Computed values

| Formula | Space group | Case | Theory | Remark | Result | measured |
|---|---|---|---|---|---|---|
| L12 Mg3Sn | - | - | PBEsol | - | lattice constant a 4.447 Å; density 3.618 g/cm³; mean distance to the nearest neighbour 3.145 Å; shortest distance between two atoms 3.145 Å | Mg3Sn (Pm-3m): a = 4.53 Å (nanostructure, aberration-corrected STEM) |
| w-BN | P63mc | (11-20) surface, 7.6 Å film | HSE06@PBE | - | calculated smallest direct gap 5.737 eV | BN (hexagonal (h-BN), P63/mmc): smallest direct gap 6.45 eV (film, doped, 300 K, photocurrent excitation spectroscopy) |
| orthorhombic titanium niobium oxide (TiNbO4) | Cmmm, No. 65 | (1 0 0)-oriented surface, thickness t = 6.6 Å | vdW-DF | - | work function 4.76 eV | - |
| (0001)-oriented rhombohedral Hf-Ni compound HfNi3 surface | R-3m, No. 166 | thickness t = 19.0 Å | PBEsol | - | work function 4.64 eV | - |
| YSc2InN4 | I4/mmm | (100) surface, 4.6 Å film | LDA | doubtful: it includes the strain energy of another functional's geometry | surface energy 1.18 J/m² | - |
| orthorhombic ZrTiSe3S | Amm2, No. 38 | - | PBEsol | doubtful: the cell and its end members may not have kept one structure | energy of mixing from ZrTiS4 and ZrTiSe4 in the Cmmm structure 1.962 meV/atom | - |
| trigonal lanthanum lutetium oxide | P3m1, No. 156 | scandium dopant on a lutetium site (Sc_Lu), substitution level 1/6 | PBE | - | substitution energy 0.63 eV | - |
| hexagonal tungsten tin selenide (WSnSe4) | P-6m2, No. 187 | antimony dopant on a selenium site (Sb_Se) (next to 3 W), 25% Sb doping | PBEsol | doubtful: the average over energy may be far from the value at the Fermi level itself, and can even change the other way | density of states within about 0.4 eV of the Fermi level 0.380 states/eV per atom | - |
| rhombohedral scandium gallium aluminum oxide (ScGaAl2O6) | R3, No. 146 | neutral aluminum monovacancy (V_Al) (site 1 of 2), calculated in a cell of 40 atoms | PBE | - | mean outward shift of the defect site's first shell of neighbours 0.213 Å; largest shift of a host atom 0.300 Å | - |
| orthorhombic indium gallium arsenide (InGa4As5) | Imm2, No. 44 | - | SevenNet-l3i5 (machine-learned potential) | - | elastic Debye temperature 267.7 K | - |
| triclinic hafnium titanium tin sulfide (Hf4TiSnS12) | P-1, No. 2 | two-dimensional crystal, 2-layer-thick film | r2SCAN+D3(BJ) | - | cleavage energy 0.35 J/m² | - |
| trigonal scandium indium nitride (ScInN2) | P3m1, No. 156 | at a (0001) biaxial strain of -2% | HSEsol | - | calculated widest gap near the Fermi level 2.457 eV; calculated gap between filled and empty levels 2.457 eV | - |
| PtNiCu2 | C2/m | - | optB88-vdW | doubtful: it includes the strain energy of another functional's geometry | energy of formation -0.07 eV per atom | - |
| (1 1 0)-oriented L21 Co2FeAl surface | - | thickness t = 8.0 Å | PBE | doubtful: it includes the strain energy of another functional's geometry | surface energy 2.66 J/m² | - |
| hexagonal tungsten molybdenum selenide (WMo3Se8) | P-6m2, No. 187 | neutral selenium monovacancy (V_Se) (site 1 of 4), calculated in a cell of 36 atoms | rev-vdW-DF2 | - | mean outward shift of the defect site's first shell of neighbours -0.086 Å; largest shift of a host atom 0.094 Å | - |
| GeSi8C3 | P3m1 | neutral Si vacancy (site 8 of 8), 36-atom cell, from the pure elements | PBE+D3(BJ) | doubtful: it includes the strain energy of another functional's geometry | defect formation energy -0.22 eV | - |
| orthorhombic zirconium titanium silicide (ZrTiSi2) | Pmn2_1, No. 31 | (1 0 0)-oriented surface, thickness t = 5.6 Å | WC | doubtful: it includes the strain energy of another functional's geometry | surface energy 2.04 J/m² | - |
| trigonal Ga2SeS | P3m1, No. 156 | bromine dopant on a selenium site (Br_Se) (site 1 of 2), substitution level 1/8 | PBE+D3(BJ) | - | lattice constant a 3.709 Å; lattice constant c 15.60 Å; mean distance from the doped site to its 3 nearest neighbours 2.680 Å; change in volume per atom 0.670 % | - |
| Al2InP2As | Cm | - | PBE+D3 | - | energy of formation -0.47 eV per atom | - |
| monoclinic Bi2Sb2SeTe5 | Cm, No. 8 | two-dimensional crystal, 2-layer-thick film | PBE+D3(BJ) | doubtful | electron affinity 4.42 eV | - |
| Cu2GaAlSe4 | I-4 | - | r²SCAN | - | calculated widest gap near the Fermi level 0.986 eV; calculated gap between filled and empty levels 0.986 eV | CuAl0.5Ga0.5Se2 (alloy): band gap 2.21 eV (single crystal, 10 K, from A exciton series, wavelength-modulated reflectivity) |
| YNi2B2C | I4/mmm | (100) surface, 3.5 Å film | LDA | - | density of states within about 0.2 eV of the Fermi level 0.469 states/eV per atom | - |
| orthorhombic tantalum niobium silicide (Ta2NbSi6) | C222, No. 21 | (0 0 1)-oriented surface, thickness t = 13.1 Å | r²SCAN | - | work function 4.15 eV | - |
| (1 0 0)-oriented orthorhombic GeSiO4 surface | Cmmm, No. 65 | thickness t = 12.1 Å | HSE06 | - | calculated band gap 4.72 eV | - |
| TiBrCl | P4/nmm | - | rSCAN | - | largest spin moment on one atom 1.450 μB | - |
| monoclinic BiSbGa2Te6 | Pm, No. 6 | two-dimensional crystal, 1L nanosheet | SevenNet-0+D3(BJ) (machine-learned potential) | - | energy of formation -0.15 eV per atom | - |
| Rh3Pb2S2 | R-3m | Cl substituting for S, 1 in 8 | r2SCAN+rVV10 | doubtful: it includes the strain energy of another functional's geometry | substitution energy 0.44 eV | - |
| HfPtSi | Pnma | - | PW91 | - | calculated gap between filled and empty levels 0.000 eV | - |
| cubic Li-Sc compound LiSc3 | Pm-3m, No. 221 | - | PBE | - | volume 23.5 Å³ per atom | - |
| Li5Cl3Br2 | R-3m | (11-20) surface, 5.4 Å film | LDA | - | mean distance to the nearest neighbour 2.456 Å; distance between the film's outermost nuclei 3.859 Å; shortest distance between two atoms 2.372 Å | - |
| PdTa2S5Se | Cm | sheet, 2 layers | rVV10 | doubtful | work function 5.52 eV | - |
| rhombohedral CdZn4Se3Te2 | R3m, No. 160 | - | Stillinger-Weber (force field) | without LO-TO splitting | top optical phonon 320 cm⁻¹ | - |